DFT results

DFT (PBEsol) predicts that MgZn2O3 (P3m1) (-1% uniaxial strain along [1-100]) has a cell length a of 3.235 Å, a unit-cell edge length c of 15.54 Å, a theoretical density of 4.752 g cm⁻³, a mean NN distance of 1.970 Å, a shortest center-to-vertex distance in the Mg coordination polyhedron of 1.959 Å and a longest Mg bond length in the first coordination shell of 1.985 Å.
mBJ predicts that monoclinic Mg2O6SiTi (Cm) (using the Mg2SiGeO6 cell parameters) has a calculated direct band gap of 4.645 eV.
r2SCAN0 predicts that tetragonal AsRbSeZn2 (I-4m2) has a calculated electronic band gap of 1.3 eV.
SevenNet-l3i5 (machine-learned potential) gives cubic ErMo4Nb (F-43m) a V/N of 18 Å³ per atom.
DFT (PBE) predicts that a two-dimensional crystal of S4TaW has a work function of 5.8 eV.
Experimentally, ZrSiSe (P4/nmm) has a volume of 18.30 Å³/atom (diffraction). DFT (PBEsol) gives ZrSiSe (P4/nmm) a V/N of 18 Å³ per atom.
When AlSb (F-43m) at ambient pressure is measured, the band gap is 1.6 eV (300 K). HSE06+D3(BJ) predicts that rock-salt aluminum antimonide (Fm-3m) (external pressure of 0.5 GPa) has a calculated electronic band gap of 0.0 eV.
TPSS gives rock-salt strontium sulfide (external pressure of 6 GPa) a conduction-band effective mass of 0.38 m_0.